Calculated properties

At the SevenNet-0 (machine-learned potential) level, Pb<sub>2</sub>NCl in R-3m, No. 166 (under 1 GPa pressure) shows a volume per atom of 23 Å^3/atom.
According to PBE+D3, ordered CuAl<sub>0.5</sub>Ga<sub>0.5</sub>S<sub>2</sub> in I-4, No. 82 has a reciprocal of the direction-averaged inverse hole effective mass of 0.533 m_e.
According to SevenNet-0 (machine-learned potential), Ni<sub>2</sub>TlS<sub>2</sub> in I4/mmm, No. 139 has a volume per atom of 19 Å^3/atom. Experiment gives it a volume of 18.36 Å³/atom (diffraction).
According to GGA-PBE, ordered PbZr<sub>0.5</sub>Ti<sub>0.5</sub>O<sub>3</sub> in I4mm, No. 107 has a cell length a of 5.701 angstrom, a c-axis length of 8.660 angstrom, a calculated density of 7.663 g/cm3, a mean NN distance of 2.053 angstrom, a minimum first-shell coordination distance d<sub>min</sub> of Ti of 1.803 angstrom and a longest Ti bond length in the first coordination shell of 1.991 angstrom.
According to HSE06 hybrid DFT, MgInAlO<sub>4</sub> in R3m, No. 160 (+2% axial strain in the [1-100] direction) has a calculated smallest direct gap of 4.446 eV.
At the vdW-DF-C09 level, ordered NiGe<sub>0.25</sub>Si<sub>0.75</sub> in R3, No. 146 shows a mean density of states in a window of roughly ±0.2 eV centred on E<sub>F</sub> of 0.353 states/eV per atom.
According to r2SCAN+rVV10, WMo3N2 in Imm2 (+1.6% biaxial strain in the (100) plane) has a mean density of states in a window of roughly ±0.2 eV centred on E<sub>F</sub> of 0.518 states/eV per atom, a strain energy E<sub>s</sub> of 11.80 meV atom⁻¹ and a mean in-plane stress σ<sub>∥</sub> (positive = tensile) of 9.471 GPa.
According to vdW-DF, TaRhIrCo in Pmmm has a mean density of states in a window of roughly ±0.2 eV centred on E<sub>F</sub> of 0.637 states/eV per atom and a mean Fermi speed of 4.044 10⁵ m/s.
At the GGA-PBEsol level, MgCuO2 in R-3m shows a calculated electronic band gap of 0.0 eV.
At the GGA-PBEsol level, CSi<sub>5</sub> in P3m1, No. 156 (under 3 GPa pressure) shows a mean density of states in a window of roughly ±0.2 eV centred on E<sub>F</sub> of 0.146 states/eV per atom.
At the DFT-LDA level, ordered Zr<sub>0.5</sub>Ti<sub>0.5</sub>S<sub>2</sub> in P-3m1, No. 164 shows an incompressibility of 46 GPa.
At the GGA-PBEsol level, ordered W<sub>0.375</sub>Mo<sub>0.625</sub>N in P3m1, No. 156 (+0.8% axial strain in the [0001] direction) shows a volume per atom of 10 Å^3/atom.